We ran PBE on a (110)-oriented TiCrN2 surface (P4/mmm, tetragonal) (8.4 Å slab) and found that its work function is 3.37 eV.
We ran LDA on a (010)-oriented CoNiGe2 surface (Pmn2_1, orthorhombic) (16.0 Å slab) and found that its work function is 4.66 eV.
When a (100)-oriented PtNiGeSi surface (Pmn2_1, orthorhombic) (5.3 Å slab) is calculated with PBEsol, the work function is 4.73 eV.
We ran PBEsol on a thin (100)-oriented layer of CaPd2As2 (about 9 Å thick, orientation given in the ordered crystal's axes, with phosphorus in place of the outermost arsenic) and found that its work function is 4.07 eV.
When the (010) surface of TaNb2CN2 (Imm2) (4.4 Å film) is calculated with PBE, the work function is 3.26 eV.
We ran PBEsol on a phosphorus-for-sulfur substitution in a sheet of ordered GeS0.5Se0.5 (-1.2% in-plane biaxial strain, 12.5% P doping) and found that its work function is 4.84 eV.
We ran PBE+D3(BJ) on a 2D sheet of MoReS3Se (Pm, monoclinic) (1-layer) (remark: doubtful) and found that its work function is 4.61 eV.
When the (11-20) surface of SiC (R-3m) (10.8 Å film) is calculated with rev-vdW-DF2, the work function is 5.10 eV. Experiment gives SiC (phase not stated) a work function of 3.5 eV (effective Richardson value, thermionic emission).
When a thin (001)-oriented layer of MoPt2 (thickness ≈ 12 Å, Ag substituted for the outermost Pt) is calculated with PBEsol, the work function is 4.74 eV.
We ran LDA on a (001) film of MoPt (about 10 Å thick ({10-10} on the underlying hexagonal axes), with Ge for the outermost Pt) and found that its work function is 4.88 eV.
When a (100)-oriented monoclinic cobalt monogermanide surface (17.4 Å slab) is calculated with BLYP, the work function is 4.20 eV.
When a (001)-oriented surface of Nb (niobium metal) (4.9 Å slab) is calculated with PBEsol, the work function is 3.75 eV. As measured, the (001) surface of Nb (Im-3m) has a work function of 4.02 eV (bcc, single crystal, (001) face).
We ran PBE on a (001)-oriented surface of NiSi (nickel monosilicide) (Pmmn, orthorhombic) (4.7 Å slab) and found that its work function is 4.60 eV. Experimentally, NiSi (Pnma) has a work function of 4.82 eV.
When a sheet of GeSb2Se4 (R3m) (2 layers) is calculated with rev-vdW-DF2 (remark: doubtful), the work function is 5.80 eV.
When the (001) surface of Re2SiGe (P21) (9.7 Å film) is calculated with PBEsol, the work function is 4.74 eV.
We ran PBEsol on a (010)-oriented Fe3CoPdNi surface (Amm2, orthorhombic) (5.5 Å slab) and found that its work function is 4.80 eV.
When a (110)-oriented Ti2HgSn surface (Pmmm, orthorhombic) (7.3 Å slab) is calculated with PBEsol, the work function is 4.28 eV.
We ran r²SCAN on a (010)-oriented MgCdZn2O4 surface (Amm2, orthorhombic) (4.0 Å slab) and found that its work function is 5.76 eV.
We ran PBEsol on an iodine-for-tellurium substitution (site 1 of 3) in a sheet of ordered Sb2S1.5Te1.5 (on 1 of 6 sublattice sites) (remark: doubtful) and found that its work function is 4.91 eV.
We ran PBE on a thin (10-10)-oriented layer of Ti (titanium) (thickness ≈ 14 Å, Mo substituted for the outermost Ti) and found that its work function is 4.25 eV.
We ran PBEsol on a 2D sheet of Hf2Zr2Te5Se3 and found that its work function is 4.93 eV.
When the (11-20) surface of delafossite PdCoO2 (R-3m) (8.4 Å film) is calculated with PBE, the work function is 4.40 eV. When PdCoO2 (R-3m) is measured, the work function is 7.8 eV (single crystal, (0001) face, scanning tunnelling microscopy).
We ran PBE+D3(BJ) on a 2D sheet of AlSb (aluminum antimonide) (R-3m, rhombohedral) (1-layer) and found that its work function is 4.08 eV. As measured, AlSb (zincblende, F-43m) has a work function of 4.86 eV.
When a (311)-oriented CoCu2 surface (Fm-3m, cubic) (6.6 Å slab) is calculated with r²SCAN (remark: doubtful: the cells may differ in a second way, such as a distortion that only some of them made, so their differences needn't come from the stated change), the work function is 4.24 eV.